DFT results

HSE06+D3 run on C3H8ClNO4 (P2_1/c, #14), under 4 GPa finished: mean atomic volume = 8 Å³ per atom; vs expt.: C3H8ClNO4 (P21/c) at ambient pressure: volume 9.71 Å³/atom (293 K, diffraction)
HSE06 hybrid DFT run on Ti3Si (Fm-3m, #225) finished: mean atomic volume = 15 Å³ per atom
HSE06 hybrid DFT run on KGaS2 (C2) finished: computed VBM–CBM gap = 4.2 eV
PBEsol+SOC run on Cu2NiCo3 (P4mm, #99) finished: magnetization M = 0.9 μB per atom
rev-vdW-DF2 run on SnHfSe2Te2 (C2/m, #12) finished: mean atomic volume = 29 Å³ per atom
rVV10 run on POF (P2_1, #4) (remark: doubtful) finished: hole effective mass (harmonic mean over directions) = 1.138 m_0
r2SCAN meta-GGA run on ordered Ga0.2In0.8As0.2Sb0.8 (R3m, #160), uniaxial strain ∥ [0001]: +0.5% finished: mean ε_trans = -0.118 %
GGA-PBEsol run on NbPt2 (Fd-3m) finished: lowest optical-branch frequency at the BZ center (negative for an imaginary mode) = -67.96 cm-1
TM run on Rb2SrCaAsP (Pm), +1.5% uniaxial strain along [100] finished: hole effective mass (harmonic mean over directions) = 1.125 m_0
optPBE-vdW run on Al2Cu3RhTi2 (P3m1, #156) (remark: doubtful: it includes the strain energy of another functional's geometry) finished: heat of formation = -0.4 eV/atom
HSE06 hybrid DFT run on uranium dibismuthide (P4/nmm, #129) (remark: not the ground state) finished: density of electronic states g(E) within roughly 0.2 eV on either side of the Fermi level = 0.292 states/eV per atom, spin polarization P close to the Fermi level = 14.05 %, maximum atom-resolved spin moment = 2.099 Bohr magnetons; vs expt.: ordered moment 2.1 μB (Cu2Sb type, for U, neutron diffraction)
SCAN run on AuYO2 (P6_3/mmc, #194) finished: mean atomic volume = 16 Å³ per atom
DFT-LDA run on Hf3Ti2Se9Te (P3m1), at 3 GPa finished: density of electronic states g(E) within roughly 0.4 eV on either side of the Fermi level = 0.299 states/eV per atom
r2SCAN meta-GGA run on distrontium copper trioxide (Immm, #71), biaxially strained by +1.5% in the (100) plane finished: d_max from Sr to its first coordination shell = 2.651 Å, strain component in the direction normal to (100) = -0.890 %
SevenNet-l3i5 (machine-learned potential) run on Ni2Sc7Te2 (Imm2, #44) finished: polycrystalline shear modulus in the Voigt-Reuss-Hill approximation = 16.97 GPa, VRH Young's modulus = 47.07 GPa, Poisson's ratio (Voigt–Reuss–Hill average) = 0.387, longitudinal sound speed in the polycrystalline material = 4.371 km/s, shear sound speed (polycrystalline) = 1.876 km/s, elastic-constant Debye temperature TD = 226.9 K
HSE06 hybrid DFT run on Zn2SrF6 (C2/m, #12) finished: computed minimum direct band gap = 7.197 eV
HSE06 hybrid DFT run on ZnCd2Mg3S6 (P3m1, #156) finished: computed VBM–CBM gap = 2.8 eV
GGA-PBEsol run on VMnInCl6 (P312, #149) finished: density of electronic states g(E) within roughly 0.2 eV on either side of the Fermi level = 0.657 states/eV per atom, spin polarization P close to the Fermi level = 100 %, maximum atom-resolved spin moment = 4.223 Bohr magnetons
PET-OMAD-S (machine-learned potential) run on InLi2BS4 (I-4, #82) finished: polycrystalline shear modulus in the Voigt-Reuss-Hill approximation = 17.86 GPa, VRH Young's modulus = 47.92 GPa, elastic stiffness coefficient c11 = 72.08 GPa, elastic stiffness coefficient c12 = 29.09 GPa, elastic stiffness coefficient c13 = 47.62 GPa, elastic stiffness coefficient c33 = 63.41 GPa
GGA-PBEsol run on SrSiCl6 (Fm-3m, #225) finished: mean atomic volume = 32 Å³ per atom
GGA-PBEsol run on Pb5HgS3Te3 (P3m1) finished: photon energy at which the absorption coefficient reaches 10 μm⁻¹ = 0.881 eV, optical reflectivity at a wavelength of 589 nm = 60.04 %, refractive index n (λ = 589 nm) = 5.314, optical constant k at λ = 589 nm = 3.650, refractive index n (λ = 193 nm) = 1.231, optical constant k at λ = 193 nm = 1.704
MS2 run on ordered Sn0.5Ge0.25Si0.25 (P-6m2, #187) finished: computed VBM–CBM gap = 0.2 eV
r2SCAN meta-GGA run on GaMn2S4 (Fd-3m, #227) (remark: not the ground state) finished: heat of formation = -0.9 eV/atom
WC run on ZnAgSbSe2 (P2_1/m, #11) (remark: doubtful: it includes the strain energy of another functional's geometry) finished: heat of formation = 0.0 eV/atom